Simulation summary

Q: What does HSE06@PBE give for GeSi3C4 (space group P3m1)?
A: The computed electronic band gap is 2.91 eV.

Task: estimate the r2SCAN result for In2Cu2S3Se (space group #5) (biaxially strained by -1% in the (001) plane).
Answer: computed electronic band gap 0.30 eV
In the lab, CuInS1.5Se0.5 (alloy, I-42d) shows a band gap of 1.3 eV (film, spray pyrolysis).

Q: What does LDA give for Li3SeS2 (space group #123)?
A: The computed electronic band gap is 0.00 eV.

Q: What does HSE06 give for MoSTe (space group #164) (biaxially strained by -3% in the (0001) plane)?
A: The computed electronic band gap is 0.45 eV.

Q: What does PBEsol give for Ce2YScO6 (space group P3m1) (at 4 GPa)?
A: The computed electronic band gap is 0.00 eV.

Q: What does LDA give for BaTiO3 (space group Amm2) (-1% biaxial strain in the (100) plane)?
A: The computed electronic band gap is 2.00 eV.
Experiment gives unstrained BaTiO3 (tetragonal, P4mm) a band gap of 3.3 eV.

Q: What does PBE give for tin dioxide (SnO2) (space group #141) (in the unit cell of TiO2)?
A: The computed electronic band gap is 3.40 eV.
In experiments on unstrained SnO2 (rutile, P42/mnm), the band gap is 3.7 eV (0 K).

Q: What does PBEsol give for CoPd2NiGe4 (space group Pm) (-1.5% biaxial strain in the (001) plane)?
A: The computed electronic band gap is 0.00 eV.

Q: What does PBEsol give for SnLiKN2 (space group #115) (biaxially strained by +0.5% in the (100) plane)?
A: The computed electronic band gap is 0.56 eV.

Task: estimate the GW (G₀W₀@PBEsol) result for zinc-blende ZnSe (space group F-43m).
Answer: computed electronic band gap 2.31 eV
In the lab, it shows a band gap of 2.71 eV (zincblende, 300 K).

Task: estimate the r2SCAN result for Ba3ZrTi2Se9 (space group P4mm) (-2.4% biaxial strain in the (100) plane).
Answer: computed electronic band gap 0.00 eV

Task: estimate the PBE result for β-Hg3K2Ge2S8 (ε_[100] = +3%, uniaxial).
Answer: computed electronic band gap 1.52 eV
As measured, unstrained Hg3K2Ge2S8 (C2) has a band gap of 2.7 eV.